{"formula": "Ru₃Ni₃Co₂", "sg": "Immm", "xc": "SevenNet-0 (machine-learned potential)", "volume [Å³/atom]": 12.0}
{"formula": "AgLi₄Cl₅", "sg": "R3m", "case": "-2% [11̄00] uniaxial strain", "xc": "r2SCAN+D4", "volume [Å³/atom]": 21.1}
{"formula": "Al₄Cu₃Ru", "sg": "P4/mmm", "xc": "SOGGA", "volume [Å³/atom]": 12.9}
{"formula": "AlHgAsSe", "sg": "R3m", "xc": "PBEsol+D3(BJ)", "volume [Å³/atom]": 24.8}
{"formula": "HgCd₇S₈", "sg": "P3m1", "xc": "PET-MAD-S 1.6 (machine-learned potential)", "volume [Å³/atom]": 25.5}
{"formula": "AlLa₂Mg", "sg": "Fm3̄m", "xc": "OFR2", "volume [Å³/atom]": 28.3}
{"formula": "AuSc₃Y₃Si₂", "sg": "P6̄2m", "xc": "vdW-DF3-opt2", "volume [Å³/atom]": 22.6}
{"formula": "Bi₃AuCo", "sg": "P2₁/m", "case": "(001)-plane biaxial strain: -1%", "xc": "PBEsol", "volume [Å³/atom]": 23.6}
{"formula": "AlBP₂", "sg": "Cm", "xc": "PBEsol", "volume [Å³/atom]": 15.6}
{"formula": "B₂NP", "sg": "P4̄m2", "case": "(001)-plane biaxial strain: +2%", "xc": "WC", "volume [Å³/atom]": 8.9}
{"formula": "Ti4InSiN2", "sg": "P-6m2", "xc": "HSE06", "volume [Å³/atom]": 13.1}
{"formula": "W4Si3Ge5", "sg": "Imm2", "xc": "PET-OMAD-S (machine-learned potential)", "volume [Å³/atom]": 14.3}
{"formula": "SnPdTi", "sg": "P6₃/mmc", "xc": "MACE-MPA-0 (machine-learned potential)", "volume [Å³/atom]": 17.5}
{"formula": "Zn₆TiSc₂", "sg": "P6/mmm", "xc": "MACE-MPA-0 (machine-learned potential)", "volume [Å³/atom]": 16.6}
{"formula": "AlB₃PAs₃", "sg": "Pm", "xc": "r2SCAN", "volume [Å³/atom]": 15.4}
{"formula": "Ga₂Zn₂CaBa", "sg": "P3̄m1", "xc": "PBEsol+D3(BJ)", "volume [Å³/atom]": 22.3}
{"formula": "barium metatantalate (BaTa₂O₆)", "sg": "C2/m", "xc": "PBEsol", "volume [Å³/atom]": 15.5}
{"formula": "Mn2B", "sg": "I4/mcm", "lab value": "volume 9.29 Å³/atom (diffraction)", "xc": "r2SCAN", "volume [Å³/atom]": 8.6}
{"formula": "cristobalite-type boron arsenate", "case": "(110)-plane biaxial strain: +1.2%", "lab value": "unstrained BAsO4 (I-4): volume 11.26 Å³/atom (diffraction)", "xc": "PBEsol", "volume [Å³/atom]": 11.8}
{"formula": "Al₅P₂AsN₂", "sg": "I4̄m2", "case": "at p = 6 GPa", "xc": "HSE06", "volume [Å³/atom]": 15.3}
{"formula": "AuAgPt₂", "sg": "P2/m", "xc": "LDA", "volume [Å³/atom]": 15.5}
{"formula": "Rb₃ClBr₂", "sg": "P3̄m1", "xc": "r2SCAN", "volume [Å³/atom]": 39.7}
{"formula": "LiBaP", "sg": "P63/mmc", "xc": "PBEsol", "volume [Å³/atom]": 24.7}
{"formula": "GaB₂Sb₃", "sg": "P3m1", "xc": "PET-OMAD-S (machine-learned potential)", "volume [Å³/atom]": 20.9}